Compound  Space group  Case  Method  Remark  Average volume per atom [Å³/atom]  experiment
ZnSnO2  P4mm, tetragonal  -  PBE+D3(BJ)  -  17  -
NbWO4  Cmmm, orthorhombic  (001) biaxial strain, ε = +1.2%  DFT-PBE  -  12  -
SnGe7  Pmm2  -1.6% biaxial strain in the (001) plane  PET-OMat-S (machine-learned potential)  -  25  -
beta-SnTe  -  -  SevenNet-0 (machine-learned potential)  -  33  volume = 31.55 Å³/atom (diffraction)
YSc2Ga3N6  P3m1, trigonal  P = 6 GPa  DFT-PBEsol  -  11  -
ordered Sc0.6In0.4N  I4/mmm, tetragonal  (001) biaxial strain, ε = +1%  DFT-PBEsol  -  12  -
CSi7  I-42m, tetragonal  -  GFN1-xTB (tight binding)  -  19  -
cubic GeS  Fm-3m, cubic  -  MS2  -  19  GeS (Pnma): volume = 20.48 Å³/atom (diffraction)
Cu3In3Sn2  P4mm  -  DFT-PBE  -  21  -
RbCuTiN2  P-4m2, tetragonal  (110) biaxial strain, ε = +0.8%  PET-OMat-S+D3(BJ) (machine-learned potential)  -  17  -
In3Ga3S2Se4  Cm, monoclinic  -  DFT (LDA)  -  25  -
Sn2PtS5Se  Cm  +1% biaxial strain in the (100) plane  PBE+D3(BJ)  -  22  -
Sc2Ge2Se5  P-3m1, trigonal  -  DFT (LDA)  -  22  -
ordered W0.5Mo0.5Te2  Pm, monoclinic  -  PBE+D3(BJ)  -  24  -
ordered Sn0.5Ge0.25Si0.25  Pmm2, orthorhombic  -0.75% strain applied along the [100] axis  SevenNet-0 (machine-learned potential)  doubtful: it relaxed to a cell whose proportions differ from the given one's by over 8%  28  -
HfZrTi2N4  Cm, monoclinic  -  DFT-PBEsol  -  11  -
CsRbNaScF6  P42/mmc  -  PET-MAD-S 1.6 (machine-learned potential)  -  16  -
Al2PAs  P-4m2  -  PET-OMAD-S (machine-learned potential)  -  22  -
Pb2ZrTiO6  P4mm, tetragonal  -2% strain applied along the [001] axis  DFT-PBE  -  14  -
NdOBr  Cmme  +0.75% uniaxial strain along [100]  MACE-MPA-0 (machine-learned potential)  -  21  unstrained NdOBr (P4/nmm): volume = 20.49 Å³/atom (diffraction)
TmVO4  I41/amd  -  PET-OMat-S (machine-learned potential)  -  13  volume = 12.66 Å³/atom (diffraction)
Sr2NbTiO6  P4/mmm, tetragonal  +1.6% strain applied along the [001] axis  PET-MAD-S 1.6 (machine-learned potential)  -  13  -
ordered Ge0.5Si0.5C  P3m1, trigonal  -  MACE-MPA-0 (machine-learned potential)  -  11  -
wurtzite ZnO  P63mc  -  DFT-r2SCAN  -  12  volume = 11.90 Å³/atom (298 K, diffraction)
GeSi5C5Sn  Pm  -  PBE+D3(BJ)  -  12  -
ScTaV2Re2  Imm2, orthorhombic  -  MACE-MPA-0 (machine-learned potential)  -  16  -
HfF2I2  Cmmm, orthorhombic  -  PET-OMAD-S+D3(BJ) (machine-learned potential)  -  29  -
ordered CdSe0.5Te0.5  P3m1, trigonal  (0001) biaxial strain, ε = +1.5%  DFT-PBE  -  33  -
ZrWTe8  P422, tetragonal  -  PET-OMat-S (machine-learned potential)  -  30  -
Mn2Au  Cmcm, orthorhombic  -  PET-OMat-S (machine-learned potential)  doubtful: it relaxed to a cell whose proportions differ from the given one's by over 8%  15  Mn2Au (I4/mmm): volume = 15.76 Å³/atom (diffraction)
Ba3C  P6_3/mcm, hexagonal  -  RPBE  -  45  -
PrPt4In  F-43m  +0.5% biaxial strain in the (001) plane  MACE-MPA-0 (machine-learned potential)  -  19  -